{"formula": "MgNiO₂", "sg": "No. 166", "case": "(112̄0) surface, film thickness 6.0 Å", "xc": "PBE", "WF [eV]": 3.77}
{"formula": "MnCoFe₅Ni", "sg": "No. 123", "xc": "PET-OMat-S (machine-learned potential)", "C44 [GPa]": 110.8, "maximum phonon frequency at Γ (simulation cell) [1/cm]": 313.1}
{"formula": "CsBe₂BO₃F₂", "sg": "No. 155", "xc": "PBE", "lattice parameter along the a axis [Å]": 4.493, "cell parameter along the c axis [Å]": 21.88, "lab value": "a = 4.457, c = 21.31 Å (293 K, diffraction)"}
{"formula": "GeSi₃", "sg": "No. 160", "case": "neutral V_{Si} (next to 4 Si), 28-atom supercell, Ge-rich conditions", "xc": "MACE-MPA-0 (machine-learned potential)", "formation energy E_f [eV]": 2.16}
{"formula": "TaNbAsP", "sg": "Imm2", "case": "(010) surface, 5.1 Å film", "xc": "PBEsol", "WF [eV]": 4.51}
{"formula": "Ge3Sn", "sg": "P-4m2", "case": "neutral Ge vacancy (next to 4 Ge), 32-atom cell", "xc": "PBE", "average outward displacement of the defect's nearest neighbors [Å]": -0.400, "largest displacement magnitude among host-lattice atoms [Å]": 0.427}
{"formula": "Fe₃Al", "sg": "No. 225", "case": "(110) surface, film thickness 6.1 Å", "xc": "PBE", "WF [eV]": 4.69}
{"formula": "Cu₃Sn", "sg": "No. 194", "case": "neutral V_{Sn}, 24-atom supercell, Cu-rich conditions", "xc": "PBEsol", "formation energy E_f [eV]": 1.78}